{"compound": "YAuSi", "space_group": "#187", "method": "SevenNet-0 (machine-learned potential)", "Voigt–Reuss–Hill shear modulus [GPa]": 21.79, "E_Hill [GPa]": 60.87, "C11 [GPa]": 165.8, "C12 [GPa]": 122.1, "C13 [GPa]": 80.68, "C33 [GPa]": 87.17}
{"compound": "Rb2CdZn2O4(110)", "space_group": "#12", "system": "d_slab = 13.1 Å", "method": "r2SCAN", "remark": "doubtful: the reference from which the result counts may be unsound", "surface energy γ [J/m^2]": 0.5}
{"compound": "gersdorffite-Pca21 (NiAsS)", "system": "(100) surface plane, d_slab = 8.4 Å", "method": "PBEsol+DMFT", "theoretical bandgap energy [eV]": 0.0}
{"compound": "MnFe2Pt2Ni(110)", "space_group": "#123", "system": "d_slab = 7.6 Å", "method": "vdW-DF2", "remark": "not the ground state", "density of states within about 0.2 eV of the Fermi energy [states/eV per atom]": 0.857, "spin polarization around the Fermi energy [%]": -54.64, "highest spin magnetic moment among all atomic sites [μB]": 4.263}
{"compound": "AlNbO4", "space_group": "#109", "system": "Cd_Al, 1 in every 6 substituted", "method": "r²SCAN+rVV10", "remark": "doubtful: it includes the strain energy of another functional's geometry", "substitutional energy [eV]": 7.2}
{"compound": "Fe3Co4", "system": "(001)-oriented film, parent-cubic {100} orientation, thickness of about 10 Å, with replacement of the outermost cobalt by palladium", "method": "HISS", "theoretical bandgap energy [eV]": 0.0}
{"compound": "SnWSe4", "space_group": "#10", "method": "optB88-vdW", "remark": "doubtful: it includes the strain energy of another functional's geometry", "excess enthalpy over a mechanical mixture of P-3m1 SnSe2 and P-3m1 WSe2 [meV per atom]": 16.27}
{"compound": "L12 TaRh3", "space_group": "Pm-3m", "system": "(111) surface, 13.3 Å film", "method": "HISS", "work function [eV]": 4.8}
{"compound": "SrIrIn6", "space_group": "#51", "method": "r2SCAN", "a-axis lattice constant [Å]": 8.527, "cell length b [Å]": 4.374, "unit cell dimension c [Å]": 10.66}
{"compound": "inverse perovskite Sc3InN", "system": "W_In, 1 in every 8 substituted", "method": "r2SCAN", "a-axis lattice constant [Å]": 4.467, "average nearest-neighbor distance at the 12-coordinate dopant site [Å]": 3.036, "change in average atomic volume [%]": 0.245}
{"compound": "TaSe2", "space_group": "#187", "system": "nanosheet, 2L", "method": "rev-vdW-DF2", "work function [eV]": 5.7, "experimental value": "TaSe2 (P63/mmc): work function 5.5 eV (film, 4 layers, in-situ ultraviolet photoemission)"}
{"compound": "double perovskite Sr2AlTaO6", "space_group": "#225", "system": "Ag_Ta, 1 in every 4 substituted", "method": "HSE06", "remark": "doubtful: it includes the strain energy of another functional's geometry", "substitutional energy [eV]": 14.7}